crystal  symmetry  system  method  remark  result  measured
PbCdCs2Br6  No. 225  -2% biaxial strain parallel to (001)  PBE+D3(BJ)  -  hole mass (harmonic mean over directions) 0.496 m_e; energy relative to the unstrained cell 5.535 meV/atom; mean in-plane stress, positive in tension -1.234 GPa  -
Ga6P5As  No. 156  -  SevenNet-0 (machine-learned potential)  -  energy of formation -0.41 eV per atom  -
VNb3Ti2N6  No. 8  -  r²SCAN  doubtful: it includes the strain energy of another functional's geometry  energy of formation -1.37 eV per atom  -
RuCoPtSi6  P3m1  -  GGA-PBEsol  -  energy of formation -0.48 eV per atom  -
zincblende MgS  -  -  GGA-PBE  -  volume 23.1 Å³ per atom  MgS (Fm-3m): volume 17.61 Å³/atom (diffraction)
RuCoNi  I4mm  -  SevenNet-l3i5 (machine-learned potential)  -  elastic constant C44 157.8 GPa; Poisson's ratio (Hill average) 0.332; longitudinal speed of sound in a polycrystal 5.931 km/s; transverse speed of sound in a polycrystal 2.978 km/s; elastic Debye temperature 437.5 K  -
WVN2  No. 25  -  PET-OMat-S (machine-learned potential)  -  volume 9.5 Å³ per atom  -
Al2BN3  -  atomically thin sheet, ε_biax = +1% in plane  GGA-PBE  -  lowest optical phonon at the zone centre (negative if imaginary) 203.4 cm⁻¹  -
RuMo  No. 187  -2.4% biaxial strain parallel to (0001)  GGA-PBE  -  density of states within about 0.2 eV of the Fermi level 0.825 states/eV per atom; mean Fermi velocity 5.597 10⁵ m/s; energy relative to the unstrained cell 32.65 meV/atom; mean in-plane stress, positive in tension -15.60 GPa  -
MnCoPd3Pt3  Pmm2  -  PW91  -  net moment 0.96 μB per atom  -
La2RuAlO6  I4/m  +1% biaxial strain in the (001) plane  revTPSS  -  net moment 0.10 μB per atom  -
Mn2CaS3  No. 164  -  r²SCAN  -  volume 19.3 Å³ per atom  -
Zn3SiO5  P4/nmm  +1% biaxial strain in the (001) plane  LDA  -  computed band gap 1.64 eV  -
Ag3Cu3Sn2  Pm  +2% biaxial strain in the (001) plane, other dimensions held  GGA-PBE  -  density of states within about 0.2 eV of the Fermi level 0.275 states/eV per atom; energy relative to the unstrained cell 7.212 meV/atom; mean in-plane stress, positive in tension 3.353 GPa  -
PtRu5  No. 59  +1.5% biaxial strain parallel to (001)  SCAN  -  density of states within about 0.4 eV of the Fermi level 0.932 states/eV per atom  -
NiPdPt2Fe2  No. 8  -  LDA  -  lattice constant a 8.161 Å; lattice constant b 3.762 Å; lattice constant c 5.219 Å; density 14.42 g/cm³; mean distance to the nearest neighbour 2.589 Å; β of the conventional cell 106.5 °  -